Computed values

formula  space group  case  theory  remark  result  measured
NiPtFe  No. 156  (0001) in-plane biaxial strain of -1.5%  WC  -  density of states within about 0.2 eV of the Fermi level 0.834 states/eV per atom; mean Fermi velocity 4.170 10⁵ m/s; spin polarisation near the Fermi level -55.95 %; largest spin moment on one atom 2.797 μB  -
Ni2Mn  No. 139  -  PBEsol  not the ground state  calculated band gap 0.00 eV  -
Ti2SrBaO6  No. 123  -  PBEsol  -  volume 12.2 Å³/atom  -
SnTlKF6  No. 156  -  SevenNet-0 (machine-learned potential)  -  lowest optical phonon at the zone centre (negative if imaginary) -41.30 cm⁻¹  -
TaNbCo6  P4/mmm  -  SevenNet-l3i5 (machine-learned potential)  -  lowest optical phonon at the zone centre (negative if imaginary) 100.4 cm⁻¹  -
Al2TeS  Fmmm  at 3 GPa  PBEsol  -  density of states within about 0.2 eV of the Fermi level 0.143 states/eV per atom  -
B2 ZrRu  Pm-3m  -  PBEsol  -  volume 16.9 Å³/atom  volume 17.21 Å³/atom (diffraction)
AlGaPSb  No. 25  in the GaAlAsSb lattice  HSE06  doubtful: the step to a band edge, which was taken from another method's bands, may not hold here  calculated band gap 0.89 eV  -
rhombohedral Bi  No. 166  (0001) in-plane biaxial strain of -1%  rSCAN  -  calculated band gap 0.00 eV  unstrained Bi (R-3m): smallest direct gap 0.01 eV (0 K, L-point gap of a semimetal, indirect band overlap)
NiPtCoCu  No. 47  (100) in-plane biaxial strain of -1.5%  PET-OMat-S (machine-learned potential)  -  volume 12.3 Å³/atom  -
Al3InO6  No. 148  -  PBEsol  -  lowest optical phonon at the zone centre (negative if imaginary) 162.2 cm⁻¹; mean electronic relative permittivity 3.428  -
L21 AlCu2Zr  -  -  PBE  -  bulk modulus 129 GPa  -
In2TeSe  -  2D form, uniaxially strained in-plane by -1%, normal to a shortest lattice vector  LDA  doubtful  electron affinity 4.29 eV  -
SrAl2ZrO6  R32  on the lattice of BaAl2ZrO6  PBEsol  -  calculated smallest direct gap 3.357 eV  -
CsCl-type AgLi  No. 221  -  PBEsol  -  density of states within about 0.2 eV of the Fermi level 0.298 states/eV per atom; mean Fermi velocity 10.11 10⁵ m/s; shear modulus (Hill average) 14.06 GPa; Young's modulus (Hill average) 38.63 GPa; elastic constant C11 54.26 GPa; elastic constant C12 49.34 GPa  -
Ta2HfC3  No. 65  -  PET-MAD-S 1.6 (machine-learned potential)  -  shear modulus (Hill average) 151.6 GPa; Young's modulus (Hill average) 377.4 GPa; highest zone-centre vibration of the computed cell 628.0 cm⁻¹; energy relative to the I4/mmm order 3.050 meV/atom  -
GaNaCs2Cl6  No. 123  -  PET-OMat-S (machine-learned potential)  -  elastic constant C44 6.52 GPa  -
Co2Fe4Mn  No. 42  -  MACE-MPA-0 (machine-learned potential)  -  volume 11.6 Å³/atom  -
Zn2MgO3  No. 36  (001) in-plane biaxial strain of +3%  PET-MAD-S 1.6 (machine-learned potential)  -  volume 12.1 Å³/atom  -
cubic K2SiF6  No. 225  -  r2SCAN  -  mean electron mass 0.56 m_e  -
Ti2HfBa3O9  No. 123  [100], [001] shear strain component = +4.5%  PBEsol  -  energy relative to the unstrained cell 9.550 meV/atom; shear stress 5.146 GPa  -
Sn3C2  No. 160  -  r²SCAN+rVV10  -  density of states within about 0.2 eV of the Fermi level 0.183 states/eV per atom  -
VNbTaN3  No. 156  -  RPBE  -  density of states within about 0.4 eV of the Fermi level 0.143 states/eV per atom  -
Ni3CoSi4  No. 6  (010) in-plane biaxial strain of +3%  PBE  -  volume 12.2 Å³/atom  -
LaCrGe3  P63/mmc  -  PBEsol  -  net moment 0.26 μB/atom  saturation moment per atom 0.25 μB (hexagonal)
NbTaC  No. 10  (001) in-plane biaxial strain of +0.5%  PET-OMat-S (machine-learned potential)  -  volume 14.2 Å³/atom  -
GeSi3C3Sn  C2  +4.5% biaxial strain in the (001) plane, other dimensions held  PBEsol0  doubtful: the step to a band edge, which was taken from another method's bands, may not hold here  calculated band gap 1.62 eV  -
Zr2N2ClBr  No. 25  -  PET-OMat-S+D3(BJ) (machine-learned potential)  -  volume 20.4 Å³/atom  -
ScGaO3  Pnma  -  LDA (VWN)  -  calculated band gap 3.99 eV  -
Ca6PAsCl6  No. 123  -  LDA  -  calculated band gap 1.67 eV  -
LiNiP2O7  C2  +1.6% biaxial strain in the (100) plane  SevenNet-0 (machine-learned potential)  -  volume 11.2 Å³/atom  -
zinc-blende AlN  -  in the GaN lattice  PBEsol  -  mean electron mass 0.38 m_e  -